Simulation summary

Crystal & Symmetry & System & Functional & Atomic volume [Å³/atom] & measured \\
\hline
pyrite-type PtSb2 & No. 205 & - & rev-vdW-DF2 & 24 & volume 22.28 Å³/atom (diffraction) \\
Co7NiSi8 & No. 146 & biaxially strained by +0.75% in the (0001) plane & PET-OMat-S (machine-learned potential) & 11 & - \\
WMoGeSi3 & Amm2 & -0.75% uniaxial strain along [010] & GGA-PBE & 14 & - \\
ZnHgSeTe & No. 25 & biaxially strained by -1% in the (100) plane & Stillinger-Weber (force field) & 28 & - \\
ordered Hf0.5Zr0.5S2 & No. 164 & - & r²SCAN+D3(BJ) & 22 & - \\
tetragonal NaNbO3 & No. 127 & biaxially strained by +1% in the (100) plane & PET-OMAD-S+D3(BJ) (machine-learned potential) & 12 & unstrained NaNbO3 (Pbcm): volume 11.88 Å³/atom (diffraction) \\
Rb2Sn2H5Br & No. 123 & - & PET-OMAD-S (machine-learned potential) & 21 & - \\
ZrWSiN & No. 160 & - & DFT-LDA & 14 & - \\
PbCdSe2 & No. 166 & at 1 GPa & GGA-PBEsol & 25 & - \\
Al3PAs2 & No. 156 & at 4 GPa & GFN1-xTB (tight binding) & 20 & - \\
Na3Cu3P2 & No. 47 & - & GGA-PBEsol & 22 & - \\
Pb2SnTiSe6 & Pmm2 & - & SevenNet-0 (machine-learned potential) & 30 & - \\